Calculated properties

spinel V2MgO4 by DFT-PBE (remark: not the ground state) → density of states within about 0.4 eV of the Fermi level 0.578 states/eV per atom, spin polarisation near the Fermi level 91.81 %, largest spin moment on one atom 1.806 μB [experimental value: ordered moment 0.47 μB (for V, the component along c, at a low temperature, by neutron diffraction, on a single crystal)]
tetragonal Pt2NCl (space group P42), +1.5% equibiaxial strain in (001) by DFT-PBE → density of states within about 0.4 eV of the Fermi level 0.620 states/eV per atom, energy relative to the unstrained cell 3.031 meV/atom
BaPbRu2O6 (space group P4/nbm) by DFT-PBE → density of states within about 0.4 eV of the Fermi level 0.580 states/eV per atom, spin polarisation near the Fermi level -12.70 %, largest spin moment on one atom 0.799 μB
tetragonal Al5V2 (space group P4/mbm), (001) plane strained biaxially by +1%, remaining dimensions unchanged by DFT-PBE → density of states within about 0.4 eV of the Fermi level 0.612 states/eV per atom
monoclinic VTaSe5 (space group C2/m) by PBE+U → density of states within about 0.4 eV of the Fermi level 0.407 states/eV per atom, spin polarisation near the Fermi level 30.67 %, largest spin moment on one atom 1.819 μB
monoclinic ordered ReS1.25Se0.75 (space group Pm) by vdW-DF-cx → density of states within about 0.4 eV of the Fermi level 0.289 states/eV per atom
monoclinic Ti2Zr3HfN6 (space group Cm), -1% equibiaxial strain in (001) by RPBE → density of states within about 0.4 eV of the Fermi level 0.367 states/eV per atom
orthorhombic ordered Hf0.5Ti0.5VO4 (space group C222), -1% equibiaxial strain in (010) by DFT-PBEsol → density of states within about 0.4 eV of the Fermi level 0.424 states/eV per atom, spin polarisation near the Fermi level 89.38 %, largest spin moment on one atom 0.960 μB, energy relative to the unstrained cell 2.285 meV/atom, mean in-plane stress, positive in tension -2.956 GPa